Computed values

## Ru2CoAl3 [P4/mmm]
HSE06 results
theoretical energy gap: 0.00 eV

## ZrAuZn2 [F-43m, No. 216]
vdW-DF3-opt1 results
heat of formation: -0.37 eV per atom

## Ti3Mn [Immm, No. 71], at 1.5 GPa
BEEF-vdW results
average volume per atom: 15.1 A^3/atom

## NiO (nickel oxide) [R-3m, No. 166]
SCAN+rVV10 results
heat of formation: -1.40 eV per atom
expt.: formation enthalpy = -239.7 kJ/mol (powder, 298 K, experimental value from Kubaschewski's thermochemical tables)

## CuHg2AlSe4 [I-4, No. 82]
GW (G₀W₀@r2SCAN) results
theoretical direct band gap: 0.253 eV

## TiNBr (titanium nitride bromide) [R-3m, No. 166]
rVV10 results
average volume per atom: 16.6 A^3/atom
expt.: TiNBr (Pmmn): volume = 18.26 Å³/atom (diffraction)

## LaPtSi [I41md, No. 109], -0.5% biaxial strain in the (001) plane
r2SCAN results
remark: without LO-TO splitting
ω_max(Γ): 325 1/cm

## AlZn [I41/amd, No. 141]
SG4 results
D(E) averaged from about 0.2 eV below to about 0.2 eV above EF: 0.311 states/eV per atom
average Fermi velocity: 15.03 10⁵ m/s
direction-averaged Drude plasma frequency: 11.52 eV
ab-plane unscreened plasma frequency: 11.72 eV
intraband plasma frequency ωp (E ∥ c): 11.11 eV
⟨ρλ⟩ (orientational average): 5.980 10⁻¹⁶ Ω m²

## Ca3AlN [Pm-3m, No. 221]
AM05 results
D(E) averaged from about 0.2 eV below to about 0.2 eV above EF: 0.721 states/eV per atom

## Sc2C (discandium carbide) [P-3m1, No. 164], -1% biaxial strain in the (0001) plane
WC results
D(E) averaged from about 0.2 eV below to about 0.2 eV above EF: 0.876 states/eV per atom
average Fermi velocity: 2.156 10⁵ m/s
E_strain: 2.771 meV per atom
mean in-plane normal stress in the tension-positive convention: -2.657 GPa

## CsK2Cu3As2 [R-3m, No. 166]
PBEsol+D3 results
reciprocal of the direction-averaged inverse hole effective mass: 0.517 m_0
K3Cu3As2–Cs3Cu3As2 mixing energy (R-3m endmembers as reference): -18.29 meV per atom

## V2O [P-3m1]
HSE06 results
remark: without LO-TO splitting
ω_max(Γ): 504 1/cm